Simulation summary

formula & symmetry & system & experiment & functional & remark & result \\
\hline
Sn2GeSi & R3m & +3% isotropic strain within the (0001) plane & - & r²SCAN & - & unit-cell parameter a 4.420 angstrom; c-axis length 20.77 angstrom; density ρ 4.794 g/cm³; mean distance to the closest neighbouring atom 2.636 angstrom; minimum distance from Si to its nearest neighbors 2.612 angstrom; longest center-to-vertex distance in the Si coordination polyhedron 2.675 angstrom \\
CuIn2AsSe2 & I-4m2 & -1.5% isotropic strain within the (001) plane & - & GGA-PBEsol & without LO-TO splitting & highest optical phonon frequency at Γ 225 cm⁻¹ \\
elemental chlorine & Cmce & at 4 gigapascals & - & BLYP+D3 & - & computed VBM–CBM gap 1.79 eV \\
CuAuCdSiTe4 & I-4 & - & - & PBEsol+D3(BJ) & - & V/N 27.6 Å³ per atom \\
Sr2IrSnN2 & Pmmm & - & - & MACE-MPA-0 (machine-learned potential) & - & V/N 20.2 Å³ per atom \\
K2AuBr2Cl2 & Cmmm & -1% biaxial strain in the (001) plane & - & r²SCAN & - & computed VBM–CBM gap 0.00 eV \\
Hf3NbC4 & P4/mmm & - & - & GGA-PBEsol & - & V/N 11.9 Å³ per atom \\
In3Al3N5Sb & Cm & - & - & GGA-PBEsol & - & DOS within ~0.4 eV of E_F 0.118 states/eV per atom \\
EuZnSi & P63/mmc & - & - & HSE & without LO-TO splitting & highest optical phonon frequency at Γ 300 cm⁻¹ \\
Ba2MgSeO6 & Fm-3m & - & - & HSE & - & lowest Γ-point phonon frequency excluding acoustic modes (imaginary reported as negative) 136.9 cm⁻¹ \\
AgCd2AlS4 & I-42m & - & - & PET-OMat-S+D3(BJ) (machine-learned potential) & - & stiffness matrix element C44 23.43 GPa; Poisson's ratio (Voigt–Reuss–Hill average) 0.378; longitudinal wave velocity of the polycrystalline aggregate 4.431 km s⁻¹; polycrystalline shear wave velocity 1.965 km s⁻¹; Debye temperature Θ_D from the average sound velocity 232.4 K \\
Hf3IrAl3Si2 & P-62m & - & - & HSE & - & computed VBM–CBM gap 0.00 eV \\
NaCl-type cadmium monosulfide & - & ε_[001] = +4.5%, uniaxial & - & r²SCAN & - & E(ε) − E(0) 11.28 meV per atom; uniaxial tensile stress (negative in compression) 3.697 GPa \\
Pd2CuSn2 & P-3m1 & - & - & r²SCAN & - & density ρ 9.275 g/cm³; mean distance to the closest neighbouring atom 2.700 angstrom; unit-cell parameter a 4.406 angstrom; c-axis length 5.471 angstrom; Cu-site bond length averaged over the 6 nearest neighbours 2.698 angstrom \\
CsNbOBrCl3 & P1 & - & - & GGA-PBEsol & - & ΔH_f -1.82 eV per atom \\
SiCl3Br & Pmn21 & - & - & B3LYP & - & computed VBM–CBM gap 6.48 eV \\
CdBe3S4 & R3m & at 0.5 gigapascals & - & r²SCAN & - & lowest Γ-point phonon frequency excluding acoustic modes (imaginary reported as negative) 56.98 cm⁻¹ \\
Ti5Pd & P4/mmm & - & - & r²SCAN-L & - & computed VBM–CBM gap 0.00 eV \\
YZn2Al & R-3m & - & - & GGA-PBEsol & - & stiffness matrix element C13 53.62 GPa; stiffness matrix element C33 86.96 GPa; stiffness matrix element C44 46.72 GPa; direction-averaged ω_p 5.289 eV; free-carrier plasma energy in the ab plane 5.203 eV; free-carrier plasma energy in the c direction 5.457 eV \\
Y3ScCu4Si4 & C2/m & - & - & PET-OMat-S (machine-learned potential) & - & ΔH_f -0.66 eV per atom \\
MgHg4S4Se & R3m & (0001) biaxial strain, ε_∥ = +1.6%, ε_⊥ = 0 & - & r²SCAN+D3(BJ) & - & computed VBM–CBM gap 0.18 eV \\
RuIr3Ga4 & Im-3m & - & - & r²SCAN+rVV10 & doubtful: it includes the strain energy of another functional's geometry & excess enthalpy over a mechanical mixture of Pm-3m IrGa and Pm-3m RuGa -68.20 meV per atom \\
1T-PdSe2 & P-3m1 & at 5 GPa & PdSe2 (layered pentagonal, Pbca) at ambient pressure: band gap = 0.49 eV (300 K, photoconductor spectral response) & rev-vdW-DF2 & - & computed VBM–CBM gap 0.00 eV \\
Sn3GeSi6 & R3m & strained +2.25% in shear between [0001] and [11-20] & - & GGA-PBEsol & - & lowest Γ-point phonon frequency excluding acoustic modes (imaginary reported as negative) 38.82 cm⁻¹ \\
Cd3ZnSeTe3 & R3m & - & - & r²SCAN & - & lowest Γ-point phonon frequency excluding acoustic modes (imaginary reported as negative) 24.49 cm⁻¹ \\
Cs2RbTlPd2S4 & Cm & strained +1.12% in shear between [001] and [010] & - & WC & - & computed VBM–CBM gap 1.05 eV \\
Zn8Se5Te3 & P3m1 & - & - & PET-OMAD-S (machine-learned potential) & - & V/N 24.5 Å³ per atom \\
MgZnO2 & P4/nmm & -3% isotropic strain within the (001) plane & - & HSE06+BSE & - & refractive index at 589 nm including excitonic effects 1.970 \\
MgScWO4 & Imma & - & - & HSE & - & ΔH_f -2.47 eV per atom \\
ScZn3InO6 & R3m & at 8 gigapascals & - & GGA-PBEsol & - & computed direct band gap 1.437 eV \\
silicon(IV) oxide & C2 & ε_[100] = -1.5%, uniaxial & unstrained SiO2 (amorphous): static permittivity = 3.9 (298 K) & r²SCAN & - & low-frequency dielectric constant 3.3 \\
Mg2Sc2Co & I4/mmm & - & - & vdW-DF-cx & - & computed VBM–CBM gap 0.00 eV \\